Computed values

We ran PBE on rhombohedral BiSb (bismuth antimonide) [R3m, rhombohedral] (+3% isotropic strain within the (112̄0) plane) (remark: doubtful) and found that its energy relative to the unstrained cell is 10.76 meV/atom.
When epsilon-indium(II) selenide is calculated with LDA, the elastic constant C44 is 10.17 GPa.
We ran HSE06 on tetragonal Mg₂GaVP₄ [I4̄, tetragonal] ((100) plane strained biaxially by +2%, remaining dimensions unchanged) and found that its calculated smallest direct gap is 1.210 eV.
We ran revPBE+D3(BJ) on trigonal Al₃As₂Sb [P3m1, trigonal] (remark: without LO-TO splitting) and found that its highest zone-center phonon is 387 cm-1.
When KNbO3 [Pm-3m] (+0.75% shear strain between [001] and [110]) is calculated with HSE03, the calculated smallest direct gap is 3.071 eV.
We ran revPBE+D3(BJ) on Al4SeS3 [P3m1] and found that its volume is 22 Å³/atom.
We ran PBEsol on GeVCSn [P3m1] (remark: doubtful) and found that its spin polarisation near the Fermi level is -8.33 %.
Experiment gives VC (Fm-3m) a volume of 9.14 Å³/atom (diffraction). When rock-salt vanadium(IV) carbide is calculated with SCAN, the volume is 9 Å³/atom.